First-principles data

When Pd3Ag2 (P4/mmm) (+2% biaxial strain in the (001) plane) is calculated with HSE (remark: doubtful), the DOS within ~0.2 eV of E_F is 0.492 states/eV per atom and the strain energy E_s is 4.282 meV per atom. When LaAlTiO5 (C2/c) (+3% biaxial strain in the (001) plane) is calculated with r²SCAN (remark: doubtful: two programs disagree under PBEsol), the electron effective mass is 5.07 m0. When Cr7Sn (Pm-3) is calculated with r2SCAN+rVV10, the formation energy from the elements is 0.4 eV/atom. When Fe4AuGeC2 (P-6m2) is calculated with DFT-LDA, the calculated band gap E_g is 0.0 eV. We ran TASK on C6H15N3O7 (P21) and found that its calculated lowest direct band-gap energy E_dir is 4.682 eV. We ran MACE-MPA-0 (machine-learned potential) on Sr3Ge2O7 (I4/mmm) (-1.5% uniaxial strain along [110]) and found that its average volume per atom is 12 A^3/atom. We ran PET-OMAD-S (machine-learned potential) on Nb3Ga2 (P4/mbm) and found that its formation energy from the elements is -0.4 eV/atom. When PtAu3Pd3Al (C2/c) is calculated with GGA-PBEsol, the formation energy from the elements is -0.3 eV/atom. When C5FeO5 (C2/c) (-2.4% biaxial strain in the (100) plane) is calculated with r2SCAN+rVV10, the strain energy E_s is 1.363 meV per atom and the ⟨σ_∥⟩ (tension positive) is -0.681 GPa. We ran GGA-PBEsol on SnSeO5 (C2/c) (at 6 GPa) and found that its electron effective mass is 0.44 m0. We ran rSCAN on BeZnSe2 (Pmc21) and found that its hole effective mass (harmonic mean over directions) is 0.443 m0. We ran r2SCAN+SOC on TaNb2Mo8 (C2/m) (+1% biaxial strain in the (001) plane) and found that its DOS within ~0.4 eV of E_F is 0.498 states/eV per atom. When C4H10Cl2N6O4Zn (P21/c) (at 2 GPa) is calculated with DD-RSH-CAM, the calculated band gap E_g is 8.5 eV. We ran r²SCAN on CePd2Zn3 (P6/mmm) (remark: doubtful) and found that its formation energy from the elements is -0.6 eV/atom. When AgIn5 (Cmmm) (-1.6% biaxial strain in the (100) plane) is calculated with GGA-PBEsol, the DOS within ~0.2 eV of E_F is 0.427 states/eV per atom, the strain energy E_s is 2.492 meV per atom and the ⟨σ_∥⟩ (tension positive) is -0.886 GPa. We ran HSE06+D3(BJ) on MoSeTe (P-3m1) and found that its calculated lowest direct band-gap energy E_dir is 0.795 eV. When InGaN2 (P-3m1) is calculated with HISS, the calculated lowest direct band-gap energy E_dir is 2.546 eV and the hole effective mass (harmonic mean over directions) is 0.584 m0. In experiments on In0.5Ga0.5N (alloy, wurtzite, P63mc), the band gap is 1.75 eV (film, 295 K, optical absorption). When Ca2LiGe3Al4 (P-4m2) is calculated with mBEEF, the formation energy from the elements is -0.3 eV/atom. When MgB2Se4 (I4/m) is calculated with r²SCAN, the K_0 is 35 GPa. We ran PET-OMat-S (machine-learned potential) on Fe2Mn (C2/m) (+1.5% uniaxial strain along [010]) and found that its average volume per atom is 11 A^3/atom. We ran HSE on chalcopyrite-type CuPN2 and found that its average volume per atom is 10 A^3/atom. We ran r²SCAN on In3Ga2P4As (I-4m2) (at 3 GPa) and found that its electron effective mass is 0.10 m0. We ran PET-OMat-S (machine-learned potential) on Y2CuGe6 (Amm2) and found that its average volume per atom is 20 A^3/atom. We ran PET-OMat-S (machine-learned potential) on Ir3CuN (Pm-3m) and found that its Hill-averaged shear modulus G_H is 87.82 GPa, its modulus of elasticity (Hill average) is 235.7 GPa, its c11 is 399.8 GPa, its c12 is 172.6 GPa, its c44 is 73.87 GPa and its Poisson's ratio (Voigt–Reuss–Hill average) is 0.342. We ran OFR2 on AgSc4AlSe8 (P-42m) (-2.4% uniaxial strain along [100]) and found that its hole effective mass (harmonic mean over directions) is 1.238 m0. We ran GGA-PBEsol on Sc2MnCuSi4 (Amm2) (+2.4% biaxial strain in the (001) plane, other dimensions held) and found that its calculated band gap E_g is 0.0 eV. When Pt3Zn2Sn (P-3m1) is calculated with r²SCAN, the average volume per atom is 16 A^3/atom. We ran r2SCAN+D3(BJ) on MoF6 (Pnma) (-0.75% uniaxial strain along [001]) and found that its calculated band gap E_g is 4.4 eV. We ran HSE on WMoRu5Ir (P1) (remark: doubtful: it includes the strain energy of another functional's geometry) and found that its formation energy from the elements is -0.2 eV/atom. When Hf8NiCo3 (P4/mmm) is calculated with PBEsol+DMFT, the maximum long-time d-shell magnetic moment in the paramagnetic phase is 0.609 Bohr magnetons, the max. d-shell μ_inst is 1.516 Bohr magnetons and the mass enhancement m*/m is 1.563. When Ti7Pb4 (R-3m) is calculated with MACE-MPA-0 (machine-learned potential), the formation energy from the elements is 0.0 eV/atom. When RbRh3O6 (C2/m) is calculated with PET-OMat-S (machine-learned potential), the lowest Γ-point phonon frequency excluding acoustic modes (imaginary reported as negative) is 52.49 cm^-1.